Ag2MoI4O14 (C2/c): theory against experiment

Volume: calculated: DFT (PBEsol) 14.1 Å³/atom; optB88-vdW 14.65 Å³/atom; r²SCAN0 14.72 Å³/atom; BLYP 17.27 Å³/atom; PBE+U 15.74 Å³/atom; MS2 14.57 Å³/atom; rev-vdW-DF2 14.46 Å³/atom; PBE0 15.37 Å³/atom; HSE06 hybrid DFT 15.35 Å³/atom; vdW-DF3-opt2 14.27 Å³/atom; SCAN 14.52 Å³/atom; DFT (PBE) 15.73 Å³/atom; r2SCAN meta-GGA 14.76 Å³/atom; DFT-LDA 13.21 Å³/atom | experiment: 14.80 Å³/atom (293 K, diffraction)